Simulation summary

- hexagonal Au₅Co₉Rb in P6₃/mmc, No. 194: PBE average volume per atom 17.5 Å3/atom
- trigonal Al₂Ga₄P₃As₃ in P3m1, No. 156, uniaxial strain ε = +1% along [112̄0]: PET-OMat-S+D3(BJ) (machine-learned potential) average volume per atom 21.6 Å3/atom
- cubic HgCsBr₃ in Pm3̄m, No. 221, at a pressure of 0.5 GPa: PBE+D3 average volume per atom 35.0 Å3/atom [expt.: HgCsBr3 (Pm-3m) at ambient pressure: volume = 38.42 Å³/atom (diffraction)]
- Ca2SeSO2 in R3m: PBEsol average volume per atom 18.6 Å3/atom